LDA gives Al1 As4 B1 Ga2 (P3m1, trigonal) a volume of 20 Å³ per atom. r²SCAN gives Mg5Zn (R32) a density of 2.489 g/cm³, a mean distance to the nearest neighbour of 3.065 Å, a lattice constant a of 5.348 Å, a lattice constant c of 15.10 Å and a mean distance from the Zn site to its 12 nearest neighbours of 3.080 Å. WC gives ScPdAuSn (F-43m) a density of states within about 0.2 eV of the Fermi level of 0.417 states/eV per atom and a mean Fermi velocity of 6.459 10⁵ m/s. When O3 Si1 Zn1 (C2/c) is measured, the volume is 11.05 Å³/atom (diffraction). MACE-MPA-0+D3(BJ) (machine-learned potential) predicts that O3 Si1 Zn1 (R3c, rhombohedral) has a volume of 9 Å³ per atom. CHGNet 0.3.0 (machine-learned potential) predicts that As1 Ga1 In1 P1 (R3m, rhombohedral) (under biaxial strain of -1.5% in the (0001) plane) (remark: without LO-TO splitting) has a highest zone-center phonon frequency of 240 cm⁻¹. PBEsol predicts that Fr5CuO2Te (P4/mmm) has a lowest optical phonon at the zone centre (negative if imaginary) of 24.42 cm⁻¹. r²SCAN gives As1 Ca1 In1 O1 (P63mc, hexagonal) (remark: doubtful: two programs disagree under PBEsol) a mean electronic relative permittivity of 7.035 and a long-wavelength refractive index (mean over directions) of 2.652. rVV10 gives Hf1 S3 Se7 Zr4 (P3m1, trigonal) a lowest optical phonon at the zone centre (negative if imaginary) of 13.55 cm⁻¹. Experiment gives LaGaO3 (orthorhombic perovskite, Pnma) a band gap of 4.4 eV. HSE06 gives rhombohedral LaGaO3 (R-3c, rhombohedral) a calculated band gap of 5.5 eV. PBEsol gives Ba1 Cu2 P4 (I4/mmm, tetragonal) a resistivity at 300 K of 69 μΩ cm. PBEsol predicts that C2 Nb1 Ta3 (Pm, monoclinic) (remark: without LO-TO splitting) has a highest zone-center phonon frequency of 683 cm⁻¹. HISS predicts that TaNb2Mo5 (I4/mmm) has a density of states within about 0.2 eV of the Fermi level of 0.441 states/eV per atom. HSE06 gives Cr2 La2 O3 Se2 (I4/mmm, tetragonal) (remark: not the ground state) a net magnetic moment of 0.9 μB per atom. MACE-MPA-0 (machine-learned potential) gives Cs3Rb3Au2Br4 (C2/m) a formation energy of -1.4 eV per atom. sX-LDA predicts that S3 Se3 Sn2 Zr1 (P3m1, trigonal) (+0.75% uniaxial deformation along [11-20]) has a calculated smallest direct gap of 1.661 eV, an energy relative to the unstrained cell of 0.544 meV/atom and a uniaxial stress, positive in tension of 0.925 GPa. SOGGA predicts that Cu1 Ir2 Mg1 (Cmm2, orthorhombic) has a density of states within about 0.4 eV of the Fermi level of 0.725 states/eV per atom. HISS gives As1 Ti2 (I4/mmm, tetragonal) a volume of 16 Å³ per atom. PBEsol gives Ba1 In1 Pt1 Zn1 (R3m, rhombohedral) a lowest optical phonon at the zone centre (negative if imaginary) of 62.02 cm⁻¹, a resistivity from phonons at 300 K (in the basal plane) of 24.19 μΩ cm, a resistivity from phonons at 300 K (along c) of 89.15 μΩ cm, an electron-phonon coupling constant λ of 0.500 and an electrons' mean free path at 300 K of 8.742 nm. HSE12 gives Ca1 Mg4 Si2 Sn2 Sr1 (Amm2, orthorhombic) (in the SrCaMg4Ga2Sn2 lattice) a density of states within about 0.2 eV of the Fermi level of 0.235 states/eV per atom. HSE06 gives Ge1 Si3 (I-42d, tetragonal) (-3% uniaxial deformation along [100]) a lattice constant c of 11.08 Å, a density of 3.185 g/cm³, a mean distance to the nearest neighbour of 2.358 Å, a shortest distance from Ge to its first shell of neighbours of 2.392 Å, a longest distance from Ge to its first shell of neighbours of 2.392 Å and a mean transverse strain of 0.850 %. r2SCAN+D3(BJ) predicts that K4H3F (I4/mmm) (at 1.5 GPa) (remark: without LO-TO splitting) has a highest zone-center phonon frequency of 722 cm⁻¹. PBEsol gives Al3 Co1 Pt2 (P4/mmm, tetragonal) a volume of 13 Å³ per atom. PBEsol predicts that Al4 As3 Ga1 P2 (I-4m2, tetragonal) (-0.75% uniaxial deformation along [110]) has an energy relative to the unstrained cell of 0.295 meV/atom and a uniaxial stress, positive in tension of -0.574 GPa. r2SCAN+rVV10 predicts that Cd3 Hg3 S4 Se2 (Cm, monoclinic) has a volume of 26 Å³ per atom. r2SCAN+rVV10 predicts that F2 Li1 Mn3 S4 (P-3m1, trigonal) (+2% uniaxial deformation along [11-20]) (remark: without LO-TO splitting) has a highest zone-center phonon frequency of 379 cm⁻¹. In the lab, unstrained MgWO4 (P2/c) shows a static permittivity of 18 (298 K, component eps11, 5-500 kHz). PBEsol gives wolframite-type MgWO4 (P2/c, monoclinic) (sheared by +2.25% between the [100] and [010] axes) a static dielectric constant of 14. r²SCAN gives Al1 Pt1 (P2/m, monoclinic) a density of states within about 0.4 eV of the Fermi level of 0.320 states/eV per atom and a highest zone-centre vibration of the computed cell of 305.1 cm⁻¹. PBEsol predicts that Ca1 Ge2 Rh2 Sr1 (P4mm, tetragonal) has a density of states within about 0.2 eV of the Fermi level of 0.594 states/eV per atom, a shear modulus (Hill average) of 35.31 GPa, a Young's modulus (Hill average) of 86.45 GPa, an elastic constant C11 of 143.4 GPa, an elastic constant C12 of 54.31 GPa and an elastic constant C13 of 38.23 GPa. LDA predicts that B8 Cr1 Fe1 (P2/m, monoclinic) (remark: doubtful: it includes the strain energy of another functional's geometry) has a formation energy of -0.3 eV per atom. r2SCAN+D3(BJ) gives AuAsSe (Cm) (remark: without LO-TO splitting) a highest zone-center phonon frequency of 213 cm⁻¹. HISS gives Cu1 Ga1 Y2 (P4/mmm, tetragonal) a density of states within about 0.2 eV of the Fermi level of 0.483 states/eV per atom and a mean Fermi velocity of 4.914 10⁵ m/s. MS-PBEl gives L12 CrNi3 (Pm-3m) a net magnetic moment of 0.5 μB per atom.